DFT results

Q: What does DFT-r2SCAN give for MnCr4S8 in F-43m?
A: The largest atomic moment is 3.87 μB, the magnetisation is 0.72 T, the size of the spin polarisation at Fermi level is 100 % and the lead of parallel spins over the best other order is 62 meV per magnetic atom.

Task: estimate the DFT-HSE06 result for strontium tungsten oxide (SrWO4) in I-42m.
Answer: calculated band gap 6.16 eV

Q: What does DFT-r2SCAN give for CrAl4 in I4/m?
A: The energy of formation is -0.10 eV/atom.
Experimentally, CrAl4 (ε) has a formation enthalpy of -85.9 kJ/mol.

Q: What does DFT-r2SCAN give for lanthanum gallium oxide (LaGaO3) in I4/mcm?
A: The volume is 11.8 Å³/atom.
When LaGaO3 (Pnma) is measured, the volume is 11.78 Å³/atom (diffraction).